Calculated properties

* trigonal NaKRbSb (P-3m1): hybrid DFT (HSE06) V/N 40 Å³ per atom
* orthorhombic ordered Cd0.5Zn0.5PbO2 (Imm2), under 7.5 GPa pressure: DFT (r2SCAN) cell parameter a 5.651 Å, lattice parameter b 5.748 Å, lattice parameter c 7.504 Å, volumetric mass density 8.940 g/cm³, average nearest-neighbor distance ⟨dNN⟩ 2.107 Å, shortest Pb–X distance (X in the first shell) 2.303 Å
* monoclinic Pt2VTiSe8 (P2/m): rVV10 E_form -0.5 eV atom⁻¹
* C34H44 (P-1), at 1.5 GPa: HSE06+D3 cell parameter a 5.183 Å, lattice parameter b 8.170 Å, lattice parameter c 14.44 Å, volumetric mass density 1.284 g/cm³, average nearest-neighbor distance ⟨dNN⟩ 1.127 Å, shortest C–X distance (X in the first shell) 1.078 Å; vs experiment: C34H44 (P-1): a = 5.392, b = 8.66, c = 15.19 Å (single crystal, 223.2 K, single-crystal X-ray diffraction, on the paper's own axes)